Calculated properties

At the PBE level, the (10-11) surface of AgAu₄ [#166] (10.1 Å slab) shows a mean NN distance of 2.854 Å, a geometric slab thickness excluding atomic radii of 9.207 Å and a minimum interatomic distance of 2.835 Å.

At the SevenNet-l3i5+D3(BJ) (machine-learned potential) level, an ultrathin sheet of CdI2-type SnSe₂ (3 layers thick) shows a cleavage energy Ecl of 0.3 J m-2.

At the PET-OMat-S (machine-learned potential) level, the (100) surface of ordered AlP₀.₂As₀.₈ [#44] (4.0 Å slab) shows a surface energy of 0.6 J m-2.

According to HSE06@PBE, m-ZrO₂ has a theoretical E_gap of 5.6 eV. In the lab, it shows a band gap of 5.5 eV.

At the LDA level, the (110) surface of Al₂CuCo [#123] (10.1 Å slab) (remark: doubtful: it includes the strain energy of another functional's geometry) shows a surface energy of 1.9 J m-2.

According to PBEsol, the (110) surface of Pb₃S₂Se [#139] (11.9 Å slab) has a surface energy of 0.2 J m-2.

According to PET-OMAD-S (machine-learned potential), substitutional phosphorus on the selenium site in HgSe [#154] (1 of 12 replaced) has an energy of substitution of 1.1 eV.

According to B3LYP, BN [#216] has a theoretical maximum gap around the Fermi energy of 6.543 eV and a theoretical highest occupied to lowest unoccupied eigenvalue gap of 6.543 eV. In the lab, it shows a band gap of 6.4 eV (cubic).